DFT results

When PbZrO3 [Pm-3m] (with the lattice vectors of PbTiO3) is calculated with PBE0, the theoretical lowest direct bandgap is 4.144 eV.

When MgZnO2 [Pmn21] (biaxial ε_∥ = -1%, (001) plane) is calculated with revTPSS, the theoretical lowest direct bandgap is 1.720 eV. As measured, MgZnO2 (alloy, P63mc) has a band gap of 4.5 eV (film).

We ran HSE06@PBE on AlB3N4 [Imm2] (under 3 GPa pressure) and found that its theoretical lowest direct bandgap is 4.630 eV.

When t-HfO2 is calculated with PBE, the theoretical lowest direct bandgap is 4.734 eV. Experiment gives HfO2 (phase not stated) a smallest direct gap of 5.9 eV.

We ran GLLB-SC on B1 NaF (biaxial ε_∥ = -1%, (001) plane) and found that its theoretical lowest direct bandgap is 12.61 eV. Measurements on unstrained NaF (Fm-3m) find a band gap of 11.5 eV (approximate).

When HfSnSi2O8 [I-4m2] is calculated with PBEsol, the theoretical lowest direct bandgap is 2.554 eV.

When LaBiAl2O6 [R32] (at 7.5 GPa) is calculated with LAK, the theoretical lowest direct bandgap is 3.788 eV.

When Rb2PtI6 [Fm-3m] (-3% biaxial strain in the (001) plane) is calculated with WC (remark: doubtful: the gap is so narrow that the bands may be crossed or inverted), the theoretical lowest direct bandgap is 0.119 eV. As measured, unstrained Rb2PtI6 (Fm-3m) has an optical gap of 1.33 eV (powder).

When MgCdS2 [P3m1] is calculated with PBE, the theoretical lowest direct bandgap is 2.115 eV.

When BaLa2TiO6 [R32] (at 2 GPa) is calculated with r2SCAN0, the theoretical lowest direct bandgap is 4.574 eV.

When zinc blende SiGe [F-43m] is calculated with optB88-vdW, the theoretical lowest direct bandgap is 1.234 eV.

We ran HSE06@PBE on Al3P2As [P3m1] (biaxial ε_∥ = -2.4%, (0001) plane) and found that its theoretical lowest direct bandgap is 3.139 eV.

When Mo4S2SeTe5 [Pm] is calculated with HSE06, the theoretical lowest direct bandgap is 1.259 eV.

When TiSnSi2O8 [C2] (with the lattice vectors of SnSi2GeO8) is calculated with rSCAN, the theoretical lowest direct bandgap is 4.228 eV.

We ran GW (G₀W₀@PBE) on tetragonal perovskite BaTiO3 (applied [110]–[001] shear of +1.8%) (remark: doubtful: the cells may differ in a second way, such as a distortion that only some of them made, so their differences needn't come from the stated change) and found that its theoretical lowest direct bandgap is 4.141 eV. When unstrained BaTiO3 (P4mm) is measured, the smallest direct gap is 3.05 eV (298 K, optical absorption).

We ran PBE on Hf2ZrO6 [I4/mmm] (under 12 GPa pressure) and found that its theoretical lowest direct bandgap is 3.935 eV.